{"formula": "Ca4 Hg1 Se5", "sg": "R-3m", "xc": "HSE06", "theoretical band gap [eV]": 2.2}
{"formula": "Cd5Hg2S7", "sg": "R3m", "xc": "r²SCAN", "volume [Å³ per atom]": 26}
{"formula": "Ag2 Al1 Ti3", "sg": "P4/mmm", "xc": "EAM (force field)", "remark": "without LO-TO splitting", "highest zone-center phonon frequency [cm⁻¹]": 266}
{"formula": "C1 Cr2 In1", "sg": "P63/mmc", "case": "using the V2InC cell parameters", "xc": "PBEsol", "density of states within about 0.2 eV of the Fermi level [states/eV per atom]": 1.018, "spin polarisation near the Fermi level [%]": 12.44, "largest spin moment on one atom [μB]": 0.774}
{"formula": "H6 Li2 Pt1", "sg": "Fm-3m", "case": "+1% [110] uniaxial strain", "xc": "DD-RSH-CAM", "theoretical smallest direct gap [eV]": 6.351}
{"formula": "Au4 Ca1 Sb2", "sg": "R-3m", "xc": "SOGGA", "theoretical band gap [eV]": 0.0}
{"formula": "Co1 Pd2", "sg": "C2/m", "case": "ferromagnetic configuration", "xc": "HSE06", "theoretical band gap [eV]": 0.0}
{"formula": "Cl1 H4 Na2 O4 Sc1", "sg": "P4/nmm", "xc": "PBEsol", "formation energy [eV per atom]": -1.8}
{"formula": "InTaO4", "sg": "Cmc21", "xc": "PBEsol", "volume [Å³ per atom]": 13, "measured": "InTaO4 (P2/c): volume = 11.98 Å³/atom (diffraction)"}
{"formula": "Al1 Na1 Se2", "sg": "I-42d", "case": "-1.6% [110] uniaxial strain", "xc": "SCAN+rVV10", "hole mass (harmonic mean over directions) [m_e]": 0.641}
{"formula": "Hf1 Ni2 Si4 Zr1", "sg": "P4mm", "case": "under 6 GPa", "xc": "PBEsol+DMFT", "largest lasting moment of a d shell in the paramagnet [μB]": 0.089, "largest instantaneous moment of a d shell [μB]": 0.989, "mass enhancement of the quasiparticles": 1.142}
{"formula": "F4 Rb2 V1", "sg": "I4/mmm", "case": "uud state", "xc": "HSE06", "theoretical band gap [eV]": 3.1}
{"formula": "Co6 Fe1 Ni2", "sg": "Immm", "xc": "PBEsol", "remark": "doubtful: two programs disagree under PBEsol", "density of states within about 0.2 eV of the Fermi level [states/eV per atom]": 1.133, "spin polarisation near the Fermi level [%]": -70.43}
{"formula": "Ba2IrNiO6", "sg": "Fm-3m", "xc": "PBEsol", "remark": "doubtful", "density of states within about 0.2 eV of the Fermi level [states/eV per atom]": 0.357, "shear modulus (Hill average) [GPa]": 69.66, "Young's modulus (Hill average) [GPa]": 180.9, "elastic constant C11 [GPa]": 219.3, "elastic constant C12 [GPa]": 114.5, "largest spin moment on one atom [μB]": 1.636}
{"formula": "Mg2 Ni9 Sc1", "sg": "R-3m", "case": "+1% (0001) biaxial strain", "xc": "r²SCAN", "volume [Å³ per atom]": 13}
{"formula": "HfPd2Cu", "sg": "I4/mmm", "xc": "BEEF-vdW", "density of states within about 0.2 eV of the Fermi level [states/eV per atom]": 0.403, "mean Fermi velocity [10⁵ m/s]": 5.202}
{"formula": "Cu1 Ge1 Rh2", "sg": "Fm-3m", "xc": "rSCAN", "formation energy [eV per atom]": -0.4}
{"formula": "Fe1 In1 Ru1 V1", "sg": "F-43m", "case": "using the TaRuFeIn cell parameters", "xc": "r2SCAN+SOC", "remark": "doubtful", "net magnetic moment [μB per atom]": 0.4}
{"formula": "C4 Ti1 W2 Zr1", "sg": "C2/m", "case": "+2.4% (001) biaxial strain", "xc": "r²SCAN", "lattice constant a [Å]": 10.67, "lattice constant b [Å]": 3.186, "lattice constant c [Å]": 5.378, "density [g/cm³]": 10.23, "mean distance to the nearest neighbour [Å]": 2.172, "shortest distance from Ti to its first shell of neighbours [Å]": 2.223}
{"formula": "MnAgCuAl", "sg": "F-43m", "case": "-2% biaxial strain in the (001) plane", "xc": "mBEEF", "density of states within about 0.2 eV of the Fermi level [states/eV per atom]": 0.344, "mean Fermi velocity [10⁵ m/s]": 7.995, "spin polarisation near the Fermi level [%]": -24.54, "largest spin moment on one atom [μB]": 3.965}
{"formula": "Bi1 F1 Sr1 Zn1", "sg": "P4/nmm", "xc": "PBEsol", "theoretical band gap [eV]": 0.0}
{"formula": "Pb3P2O8", "sg": "C2/m", "xc": "LDA", "remark": "doubtful: it includes the strain energy of another functional's geometry", "formation energy [eV per atom]": -2.3, "measured": "Pb3P2O8 (C2/c): formation enthalpy = -2594 kJ/mol (298.15 K)"}
{"formula": "Mg2CdZnO4", "sg": "Pm", "case": "+1.6% uniaxial strain along [100], other dimensions held", "xc": "PBEsol", "lowest optical phonon at the zone centre (negative if imaginary) [cm⁻¹]": 74.00, "mean electronic relative permittivity": 4.098, "long-wavelength refractive index (mean over directions)": 2.025}
{"formula": "Cu1 Mo2 Ti3", "sg": "P-3m1", "xc": "r²SCAN", "formation energy [eV per atom]": -0.1}